Simulation summary

Formula  Symmetry  Case  observed  Method  Remark  Result
inverse perovskite TlCa₃N  -  neutral calcium-on-thallium antisite (Ca_Tl), 40-atom cell  -  revTPSS  doubtful  average DOS within approximately ±0.4 eV of the Fermi level 0.618 states/eV per atom
Ba₆Zn₆Ge₃Sn₂Si  P6̄2m  -  -  PET-MAD-S 1.6 (machine-learned potential)  -  bulk elastic modulus 45 GPa
Bi2Se3O10  C2/c  Co substituting for Bi, 1 in 4  -  r²SCAN+rVV10  -  total spin magnetic moment of the cell 4 μB; maximum local spin moment 2.951 μB
YRu3AlSn  P-6m2  Cd substituting for Al, 1 in 6  -  PET-OMAD-S (machine-learned potential)  -  energy of substitution 2.00 eV
Zn₂SnMgO₄  Cm  neutral zinc vacancy defect (Vac_Zn) (site 1 of 2), 32-atom cell, from the pure elements  -  PET-OMat-S+D3(BJ) (machine-learned potential)  -  defect formation enthalpy ΔH_f 1.52 eV
beta-B₃Si  -  silicon-site sulfur (S_Si) (site 2 of 2), 1 in 8  -  LDA  doubtful: it includes the strain energy of another functional's geometry  energy of substitution -0.42 eV
silver thioaluminate (AgAlS₂)  R3̄m  -  AgAlS2 (P3m1): volume 18.14 Å³/atom (diffraction)  r2SCAN  -  volume 19.7 A^3/atom
Ni₄MgP₂  R3̄m  -  -  r2SCAN  -  a-axis length 3.766 Å; c 21.41 Å; crystallographic density D_x 6.083 g cm⁻³; avg. NN distance r_NN 2.290 Å; minimum distance between any two atoms 2.183 Å
ZrAu2Al2  P4/nmm  (100) surface, 6.1 Å film  -  r2SCAN  -  specific surface energy 1.48 J/m²
FeTi₂(101)  I4/mmm  8.4 Å film  -  r²SCAN+rVV10  -  average DOS within approximately ±0.2 eV of the Fermi level 0.864 states/eV per atom
AlRh₄La₂Ge₃  P4̄m2  -  -  N12  -  average DOS within approximately ±0.4 eV of the Fermi level 0.672 states/eV per atom
Cu₃Pt₂  C2/m  -  -  r2SCAN  -  average DOS within approximately ±0.4 eV of the Fermi level 0.564 states/eV per atom
Cu3Au-type Cu₃Pd  -  palladium-site silver (Ag_Pd), 1 in 8  -  AM05  doubtful: it includes the strain energy of another functional's geometry  energy of substitution 0.58 eV
Pd4S  P-421c  -  -  rSCAN  -  volume 14.9 A^3/atom
Al₄Pd₅Ta(110)  P4/mmm  6.3 Å film  -  HSE06  -  average DOS within approximately ±0.2 eV of the Fermi level 0.317 states/eV per atom
Cr₃Cu₂SbS₈  R3̄m  -  -  HSE06  -  average DOS within approximately ±0.4 eV of the Fermi level 0.095 states/eV per atom; spin polarization P close to the Fermi level 24.14 %; maximum local spin moment 2.962 μB
SnLiS₂(101̄0)  R3̄m  8.7 Å film  -  r2SCAN  -  EA 4.44 eV
ordered In₀.₅Ga₀.₅As  Pmc2₁  -  In0.5Ga0.5As (alloy, F-43m): band gap 0.72 eV (polycrystal, 300 K, direct, n = 5e16 to 2.5e18 cm-3, photoconductivity)  r2SCAN  -  computed smallest direct gap 0.355 eV
Nb₂HfGe(001)  Cmcm  8.1 Å film  -  HSE06  -  computed energy gap 0.00 eV
AuBa₃  R3̄m  -  -  HSE06  -  computed energy gap 0.00 eV
Bi2Te3  R3m  -  Bi2Te3 (R-3m): volume 33.87 Å³/atom (diffraction)  LDA  -  volume 33.3 A^3/atom
Mn₄HfAs₂(100)  P4₂/mnm  10.4 Å film  -  rev-vdW-DF2  doubtful: it includes the strain energy of another functional's geometry  specific surface energy 1.82 J/m²
alpha-diarsenic tritelluride  C2/m  arsenic-site vanadium (6-fold site), 1 in 12  -  r2SCAN  doubtful: it includes the strain energy of another functional's geometry  energy of substitution -1.30 eV
Mn₂WTa₃  -  film, in (101) orientation,, about 12 Å thick ({310} on the underlying cubic axes), with Cr for the outermost Mn  -  PBEsol  -  total magnetic moment per atom 0.17 Bohr magnetons per atom
AuKCl₂(100)  C2/m  12.2 Å film  -  PET-OMat-S (machine-learned potential)  -  specific surface energy 0.06 J/m²
W₁₇LaC₁₈  R3m  -  -  optB86b-vdW  -  average DOS within approximately ±0.4 eV of the Fermi level 0.293 states/eV per atom
Ir₂SrAs₂(100)  I4/mmm  4.0 Å film  -  PBEsol  -  average DOS within approximately ±0.2 eV of the Fermi level 0.916 states/eV per atom
La3AuAl3Si2  P-62m  (10-10) surface, 6.2 Å film  -  HSE06  -  vacuum work function 2.50 eV
Bi₂Sr₄Rb₂O₉F  Pmmm  middle pair  -  TPSSh  doubtful: it includes the strain energy of another functional's geometry  defect–defect interaction energy (negative if attractive) 0.368 eV
ordered MnFe₂Mg₀.₅Zn₀.₅N  I4/mmm  -  -  HSEsol  -  volume 11.7 A^3/atom
PtFe₈Ti₃  P3m1  neutral iron vacancy defect (Vac_Fe) (site 2 of 4), 36-atom cell  -  r2SCAN  doubtful  average DOS within approximately ±0.4 eV of the Fermi level 0.732 states/eV per atom; spin polarization P close to the Fermi level -32.22 %; total spin magnetic moment of the cell 46.8 μB; maximum local spin moment 2.752 μB
GaAg₂Ba₄  R3̄m  neutral barium vacancy defect (Vac_Ba) (5-fold site), 28-atom cell  -  r²SCAN+SOC  -  average DOS within approximately ±0.4 eV of the Fermi level 0.796 states/eV per atom